Calculated properties

We ran r2SCAN on BaIn2Ge2 (P-3m1) and found that its cell volume per atom is 28.5 A^3/atom.
When NbVO5 (Cc) is calculated with r2SCAN, the cell volume per atom is 14.4 A^3/atom.
When Li2NiTiO4 (P2/m) is calculated with r2SCAN+U, the cell volume per atom is 9.0 A^3/atom.
We ran r2SCAN+rVV10 on tetragonal Mo5Si3 (I4/mcm) and found that its cell volume per atom is 14.1 A^3/atom. Measurements on Mo5Si3 (I4/mcm) find a volume of 14.17 Å³/atom (diffraction).
We ran r2SCAN on La2Bi4O9 (C2) and found that its cell volume per atom is 16.9 A^3/atom.
We ran r2SCAN on Ba4Nb2O9 (P-62m) and found that its cell volume per atom is 17.3 A^3/atom.
When SrZnSi (P63/mmc) is calculated with r2SCAN, the cell volume per atom is 23.8 A^3/atom.
When CaRh2B2 (Fddd) is calculated with r2SCAN, the cell volume per atom is 14.4 A^3/atom. In the lab, it shows a volume of 14.29 Å³/atom (diffraction).